Crystal; Symmetry; Case; experimental value; Theory; K0 [GPa]
CsCl-type SiRu; Pm-3m; on the lattice of AlRu; -; PBEsol; 198
CuIn2AsS2; I-4m2; -; -; PBEsol; 67
ordered Cd0.5Hg0.5S; P-4m2, no. 115; -; -; PBE; 51
K2BaS2; P-3m1, no. 164; -; -; PBE; 25
InTlCd4Sr2; R-3m, no. 166; -; -; PET-OMAD-S (machine-learned potential); 36
Ti2SiV; P4/mmm, no. 123; -; -; PET-OMat-S (machine-learned potential); 141
W2TaCN2; Amm2, no. 38; -; -; PET-OMat-S (machine-learned potential); 355
tetragonal WSi2; I4/mmm; -; bulk modulus 222 GPa; PBEsol; 233
ordered Sr0.5Ca0.5O; P-6m2, no. 187; -; -; PBE; 87
Ga8Te3Se3S2; Pm, no. 6; -; -; SevenNet-l3i5+D3(BJ) (machine-learned potential); 25
Bi2S3; R-3m, no. 166; -; Bi2S3 (Pnma): bulk modulus 38.9 GPa (powder, pressure-volume equation of state); PBE+D3(BJ); 38
MgPbO2; P4mm; -; -; SevenNet-0+D3(BJ) (machine-learned potential); 34